Within GGA-PBE, Lu2HgS4 (#227) (remark: doubtful: it includes the strain energy of another functional's geometry) is found to have a formation energy from the elements of -1.53 eV/atom.
Within GGA-PBE, a (110) film of Co (about 9 Å thick, with Ir for the outermost Co) is found to have an electron work function of 5.12 eV.
3R-ZrCl2 (R3m) was studied in PBE+D3(BJ), where its lattice parameter a equals 3.368 angstrom, its c equals 19.15 angstrom, its ρ_calc equals 4.293 g/cm³, its avg. NN distance rNN equals 2.587 angstrom and its average layer-to-layer distance equals 6.384 angstrom. Measurements on ZrCl2 (R3m) find a = 3.38 Å (3-layer polytype).
Within DFT-LDA, neutral silicon on the carbon site (next to 1 Si and 3 W) in WSiC2 (#156) (32-atom supercell) is found to have a N(E) within ~0.4 eV of EF of 0.284 states/eV per atom.
A (0001) slab of GaAlO3 (thickness ≈ 9 Å, Y substituted for the outermost Ga) was studied in GGA-PBE, where its calculated electronic band gap equals 1.14 eV.
The (11-20) surface of Ga2PAs (P3m1) (7.8 Å film) was studied in DFT-LDA, where its calculated minimum direct band gap equals 1.730 eV. Experiment gives GaP0.5As0.5 (alloy, F-43m) a smallest direct gap of 2.04 eV (polycrystal, 1e+17 carriers per cm³, 300 K, electroreflectance).
Within GGA-PBEsol, the (11-20) CdZnSSe surface (#156) (t_film = 8.1 Å) is found to have an EA of 4.03 eV.
Pt3Ag2Au (#123) was studied in EAM (force field), where its ΔH_mix relative to PtAu (P4/mmm) and PtAg (P4/mmm) equals -0.919 meV/atom.
Within SCAN, KNaZn2F6 (#225) (remark: doubtful: the cell and its end members may not have kept one structure) is found to have a ΔH_mix relative to KZnF3 (Pm-3m) and NaZnF3 (Pm-3m) of 3.986 meV/atom.
A neutral Te vacancy (site 2 of 3) in Mo4S4SeTe3 (P3m1) (36-atom cell, from the pure elements) was studied in PBE+D3(BJ), where its E_form equals 1.85 eV.
Hf2SnS6 (C2/m) was studied in rSCAN, where its electron effective mass m* equals 0.60 m_0.
A neutral carbon-site vacancy (site 3 of 3) in HfTaNbC3 (#44) (relative to the pure elements, supercell of 30 atoms) was studied in DFT-LDA (remark: doubtful: it includes the strain energy of another functional's geometry), where its E_form equals 0.81 eV.
Nitrogen at the carbon position (5-fold site) in HfC (#186) (sublattice concentration 1/16) was studied in MS2 (remark: doubtful: it includes the strain energy of another functional's geometry), where its ΔE_sub equals -2.47 eV.
HfSiO4 (I41/amd) was studied in GGA-PBEsol, where its calculated minimum direct band gap equals 5.719 eV.
Magnesium at the lithium position in B1 LiCl (sublattice concentration 1/16) was studied in GGA-PBEsol, where its lattice parameter a equals 5.137 angstrom, its average of the 6 shortest interatomic distances from the doping site equals 2.697 angstrom and its change in cell volume per atom equals 4.498 %.
A neutral O interstitial in C15 HfW2 (Fd-3m) (24-atom cell, Hf-rich) was studied in r2SCAN meta-GGA (remark: doubtful: it includes the strain energy of another functional's geometry), where its E_form equals -2.17 eV.
the (001) Pd3Ni surface (#15) (t_film = 4.4 Å) was studied in vdW-DF-cx, where its total magnetic moment per atom equals 0.43 μ_B/atom.
Within PBE+D3, a neutral nitrogen-site vacancy (site 5 of 6) in InGaAl4N6 (#8) (relative to the pure elements, supercell of 36 atoms) (remark: doubtful: it includes the strain energy of another functional's geometry) is found to have an E_form of 3.10 eV.
NbMoSe3S (#156) was studied in DFT-LDA, where its N(E) within ~0.4 eV of EF equals 0.406 states/eV per atom.
Sulfur at the bromine position in RbSn2AsBr2 (#187) (sublattice concentration 1/8) was studied in HSE06 hybrid DFT (remark: doubtful), where its calculated largest energy gap near the Fermi level equals 0.323 eV, its M_tot per cell equals 0.500 μ_B and its maximum local spin moment equals 0.044 μ_B.
MgCd4ZnSeS5 (Pm) was studied in DFT-LDA, where its electron effective mass m* equals 0.13 m_0.
Ga2AlAsSb2 (#22) was studied in r2SCAN meta-GGA, where its N(E) within ~0.4 eV of EF equals 0.343 states/eV per atom.
LiBi (#123) was studied in vdW-DF-C09, where its N(E) within ~0.4 eV of EF equals 0.336 states/eV per atom.
Within MACE-MPA-0 (machine-learned potential), the (101) PbFCl-type ZrOS surface (t_film = 9.3 Å) is found to have a surface formation energy of 1.15 J m-2.